{"compound": "CdZn2O3", "space_group": "Cm, No. 8", "system": "(001) plane strained biaxially by +3.6%", "method": "PET-OMat-S (machine-learned potential)", "volume [Å^3/atom]": 14.4}
{"compound": "Ni3Cu3Sn2", "space_group": "Pmm2, No. 25", "system": "(001) plane strained biaxially by -0.5%", "method": "GGA-PBE", "volume [Å^3/atom]": 13.6}
{"compound": "Cd2Zn3S3Te2", "space_group": "R3m, No. 160", "system": "(11-20) plane strained biaxially by +1%", "method": "GGA-PBEsol", "volume [Å^3/atom]": 25.0}
{"compound": "zinc-blende CdTe", "space_group": "F-43m", "method": "DFT-LDA", "volume [Å^3/atom]": 32.5, "lab value": "volume 34.01 Å³/atom (diffraction)"}
{"compound": "BIn2N3", "space_group": "P3m1, No. 156", "method": "MACE-MPA-0 (machine-learned potential)", "volume [Å^3/atom]": 12.5}
{"compound": "FeNi2Cu", "space_group": "R3m, No. 160", "method": "GGA-PBEsol", "volume [Å^3/atom]": 10.8}
{"compound": "Sn2GeSiO8", "space_group": "C2, No. 5", "method": "GGA-PBE", "volume [Å^3/atom]": 17.1}
{"compound": "SnSi5Ge6", "space_group": "C2, No. 5", "system": "(010) plane strained biaxially by +2%", "method": "PET-MAD-S 1.6 (machine-learned potential)", "volume [Å^3/atom]": 22.9}
{"compound": "GaAlP2", "space_group": "Cm", "method": "GFN1-xTB (tight binding)", "volume [Å^3/atom]": 21.9}
{"compound": "Sn2GeSi", "space_group": "Pm, No. 6", "system": "-2% axial strain in the [001] direction", "method": "DFT-LDA", "volume [Å^3/atom]": 26.9}
{"compound": "CdMnSSe", "space_group": "R3m", "method": "PET-OMat-S (machine-learned potential)", "remark": "not the ground state", "volume [Å^3/atom]": 20.6}
{"compound": "γ′-Pt3Al", "system": "+1.5% axial strain in the [110] direction", "method": "PET-OMat-S (machine-learned potential)", "volume [Å^3/atom]": 15.1}
{"compound": "NaAu2N", "space_group": "P4/mmm", "method": "GGA-PBEsol", "volume [Å^3/atom]": 20.9}
{"compound": "AgIn", "space_group": "P-3m1, No. 164", "method": "AM05", "volume [Å^3/atom]": 20.7}
{"compound": "V6FeAu", "space_group": "Pm-3, No. 200", "method": "MACE-MPA-0 (machine-learned potential)", "volume [Å^3/atom]": 13.4}
{"compound": "AlGaN2", "space_group": "P4/mmm, No. 123", "method": "PBE+D3", "volume [Å^3/atom]": 9.0}
{"compound": "KScHf2O6", "space_group": "Amm2, No. 38", "method": "SevenNet-0 (machine-learned potential)", "volume [Å^3/atom]": 14.0}
{"compound": "bcc Ru", "method": "GGA-PBE", "volume [Å^3/atom]": 14.4, "lab value": "Ru (P63/mmc): volume 13.57 Å³/atom (diffraction)"}
{"compound": "rhombohedral LaGaO3", "method": "GGA-PBEsol", "volume [Å^3/atom]": 11.7, "lab value": "volume 11.91 Å³/atom (diffraction)"}
{"compound": "Ca2TiTaO6", "space_group": "P4/mmm", "method": "MACE-MPA-0 (machine-learned potential)", "volume [Å^3/atom]": 12.5}
{"compound": "Ba2TiSnO6", "space_group": "Fm-3m, No. 225", "system": "pressure: 6 GPa", "method": "MACE-MPA-0 (machine-learned potential)", "volume [Å^3/atom]": 13.3}
{"compound": "8H-SiC", "space_group": "P63mc, No. 186", "method": "GGA-PBEsol", "volume [Å^3/atom]": 10.4, "lab value": "volume 10.34 Å³/atom (8-layer polytype, diffraction)"}
{"compound": "AlTaO4", "space_group": "P-4m2, No. 115", "system": "pressure: 1.5 GPa", "method": "RPBE", "volume [Å^3/atom]": 10.2, "lab value": "AlTaO4 (C2/m) at ambient pressure: volume 11.73 Å³/atom (diffraction)"}
{"compound": "MgZnSnSe4", "space_group": "C2/m, No. 12", "method": "SevenNet-0 (machine-learned potential)", "volume [Å^3/atom]": 25.3}